According to DFT (r2SCAN), Ca2MnFe2O8 (C2) has a V/N of 11.6 Å3/atom. According to DFT (r2SCAN), Li3CrH2O2 (Cmmm) has a ΔEf of -1.47 eV atom⁻¹. At the DFT (r2SCAN) level, YFe3Si2 (P6/mmm) shows a ρ_calc of 6.03 g/cm3, a cohesive energy of 5.03 eV atom⁻¹ and an electronic density of states at the Fermi level N(EF) of 0.201 per eV per atom. At the DFT (r2SCAN) level, B2 europium monosulfide shows a maximum on-site magnetic moment of 6.88 μB, a net magnetization of 1.78 T, an abs(P(EF)) of 100 % and an energy gain of the FM state over the most stable alternative spin configuration of 24 meV per magnetic atom. Experimentally, EuS (Fm-3m) has a saturation magnetisation of 1.488 T (0 K). According to optB86b-vdW, Ag2CO3 (Cmcm) has a ΔEf of -0.78 eV atom⁻¹. As measured, Ag2CO3 (P21/m) has a formation enthalpy of -506.14 kJ/mol (298 K). At the DFT (r2SCAN) level, PdBi (R3m) shows a V/N of 23.7 Å3/atom. In the lab, PdBi (P63/mmc) shows a volume of 22.04 Å³/atom (diffraction). According to hybrid DFT (HSE06), Bi2GeTe4 (R-3m) has a computed band gap Eg of 1.00 eV. Measurements on it find a band gap of 0.19 eV (trigonal). According to DFT (r2SCAN), NaAgTe (P-6m2) has a V/N of 28.4 Å3/atom. At the hybrid DFT (HSE06) level, cubic cesium strontium chloride (Pm-3m) shows a computed direct band gap of 6.60 eV. At the DFT (r2SCAN) level, ZnPdTeO6 (P312) (gap: HSE06, wavelength: 589, thickness: 500) shows a computed Kane energy at the minimum direct band gap of 0.01 eV. According to DFT (r2SCAN), MgSO4 (P3121) has a total magnetic moment per atom of 0.00 μB/atom. At the DFT (r2SCAN) level, yttrium pentaphosphide (P21/m) shows a ΔEf of -0.66 eV atom⁻¹. At the DFT (r2SCAN) level, Mn3CN (C2/m) shows a maximum on-site magnetic moment of 3.18 μB, a net magnetization of 0.00 T, an abs(P(EF)) of 0.0 % and an energy gain of the FM state over the most stable alternative spin configuration of -171 meV per magnetic atom. At the r2SCAN+rVV10 level, Lu2CI2 (P3m1) shows a total magnetic moment per atom of 0.00 μB/atom. At the DFT (r2SCAN) level, LiCa2AlGe2 (Pmc21) shows a ΔEf of -0.66 eV atom⁻¹. At the PBE0 level, RbAgF4 (P42/m) shows a computed direct band gap of 5.19 eV, a ρ_calc of 2.55 g/cm3 and a decomposition energy (negative if stable) of 50 meV atom⁻¹.